Computed values

orthorhombic Co4Fe4NiPt (Amm2, No. 38) / PBEsol / lattice parameter along the a axis 3.514 Å / b lattice parameter 3.580 Å / c-axis length 17.87 Å / calculated density 10.53 g/cm3 / mean distance to the closest neighbouring atom 2.477 Å / min. Fe–1NN distance 2.453 Å
HfTiPtS6 (P3m1) / r²SCAN+D3(BJ) / lattice parameter along the a axis 3.528 Å / c-axis length 16.77 Å / calculated density 5.639 g/cm3 / mean distance to the closest neighbouring atom 2.448 Å
tetragonal Al2LaPd4 (I4/mmm, No. 139) / r2SCAN / lattice parameter along the a axis 6.683 Å / c-axis length 5.437 Å / calculated density 8.460 g/cm3 / mean distance to the closest neighbouring atom 2.733 Å
tetragonal Cu2O2Sr (I4_1/amd, No. 141), +0.75% uniaxial strain along [110] / HSE06 / lattice parameter along the a axis 5.513 Å / c-axis length 9.818 Å / calculated density 5.492 g/cm3 / mean distance to the closest neighbouring atom 1.967 Å / min. O–1NN distance 1.846 Å / longest O–neighbour distance in the first coordination sphere 1.846 Å; vs measured: unstrained Cu2O2Sr (I41/amd): a = 5.469, c = 9.826 Å (powder), density 5.51 g/cm³ (single crystal, direct density measurement)